Simulation summary

Compound	Space group	Case	Method	Remark	Result	measured
rhodium bismuth sulfide (Rh3Bi2S2)	I213, no. 199	point defect Se_{S}, 1 out of 8	optB88-vdW	doubtful: it includes the strain energy of another functional's geometry	substitution energy E_sub 0.50 eV	-
Ta3WMo2 intermetallic	Cmmm, no. 65	(100) surface, film thickness 9.2 Å	PBEsol	doubtful	density of states N(E) averaged over approximately E_F ± 0.2 eV 0.881 states/eV per atom	-
molybdenum phosphide (MoP2)	Cmc21, no. 36	point defect Sb_{Mo}, 1 out of 12	r2SCAN	-	substitution energy E_sub 5.26 eV	-
tetragonal perovskite KNbO3	-	point defect Sb_{Nb}, 12.5% Sb doping	PBE0-1/3	doubtful: the cells may differ in a second way, such as a distortion that only some of them made, so their differences needn't come from the stated change	theoretical largest energy gap near the Fermi level 5.247 eV; theoretical energy gap between occupied and unoccupied states 5.247 eV	-
BaIrGeO6	P312, no. 149	-	PBEsol	not the ground state; doubtful; without LO-TO splitting	highest Γ-point phonon frequency 694 cm-1	-
rhombohedral perovskite LaAlO3	-	point defect Rh_{Al}, 1 out of 8	DD-r²SCANH	-	theoretical largest energy gap near the Fermi level 5.571 eV; theoretical energy gap between occupied and unoccupied states 5.571 eV	undoped LaAlO3 (perovskite, R-3c): band gap 5.6 eV
cadmium mercury telluride (CdHg5Te6)	P3m1, no. 156	neutral point defect V_{Te} (site 4 of 6), 36-site supercell	TM	-	theoretical energy gap between occupied and unoccupied states 0.000 eV	-
Y2RuAgC	P4/mmm	Pt substituting for Ag, 1 in 6	optB88-vdW	-	density of states N(E) averaged over approximately E_F ± 0.4 eV 0.485 states/eV per atom	-
ordered CoNiSi1.5Ge2.5	Cm, no. 8	neutral point defect V_{Ge} (next to 2 Co, 2 Ge, 2 Ni and 5 Si), 36 atoms per supercell, pure elements as reference	HSE06	doubtful: it includes the strain energy of another functional's geometry	ΔE_f 1.45 eV	-
iron cobalt silicide (FeCoSi)	-	(010)-oriented slab, thickness: approx. 7 Å	LDA	-	E_vac − E_F 4.95 eV	-
Sr2Pd2Ag	P4/mbm	(100) surface, 14.8 Å film	r²SCAN+SOC	-	density of states N(E) averaged over approximately E_F ± 0.2 eV 0.407 states/eV per atom	-
delta-TiN	-	-	GFN1-xTB (tight binding)	-	volume per atom 9.2 Å³/atom	volume 9.49 Å³/atom (diffraction)
Hf3Pd2Al7 intermetallic	C2/m, no. 12	-	AM05	-	density of states N(E) averaged over approximately E_F ± 0.4 eV 0.302 states/eV per atom	-
W3Mo13	Amm2	neutral Mo vacancy (site 3 of 7), 32-atom cell, Mo-rich	PBEsol	doubtful	ΔE_f 3.06 eV	-
BiSbTe3	Pmn21, no. 31	-	PET-MAD-S 1.6+D3(BJ) (machine-learned potential)	without LO-TO splitting	highest Γ-point phonon frequency 171 cm-1	BiSbTe3 (alloy, R-3m): highest zone-centre phonon 155.5 cm⁻¹ (Raman)
hafnium titanium telluride (HfTiTe3)	P21/m, no. 11	-	r2SCAN	-	volume per atom 26.9 Å³/atom	-
Mg2Zn3Al2 intermetallic	-	(010)-oriented slab, ~10 Å thick, indexed on the ordered crystal's axes, outermost Mg replaced by Hg	PBEsol	-	E_vac − E_F 4.52 eV	-
NbMo4 intermetallic	I4/m, no. 87	point defect Ta_{Nb}, 1 out of 5	r2SCAN	-	density of states N(E) averaged over approximately E_F ± 0.4 eV 0.504 states/eV per atom	-
ordered AgAl0.75Ga0.25Te2	P1, no. 1	-	HSE06	-	average distance between Al and its 4 nearest neighbours 2.636 Å	-
Ag3Cu2	I4/mmm	(110) surface, 7.9 Å film	HSE06	-	theoretical band gap 0.00 eV	-
ordered SnSe1.5Te0.5	Pm, no. 6	-	mBEEF	doubtful: it includes the strain energy of another functional's geometry	formation energy -0.24 eV atom⁻¹	-
AgNCO	P21/m, no. 11	-	HSE06+D3(BJ)	-	theoretical band gap 3.43 eV	-
potassium barium antimonide (KBaSb)	F-43m, no. 216	-	HSE06	-	volume per atom 46.7 Å³/atom	-
zirconium titanium boride (ZrTiB)	Cm, no. 8	-	SevenNet-l3i5 (machine-learned potential)	-	polycrystalline transverse sound velocity 2.946 km/s; elastic Debye temperature θ_D 398.8 K	-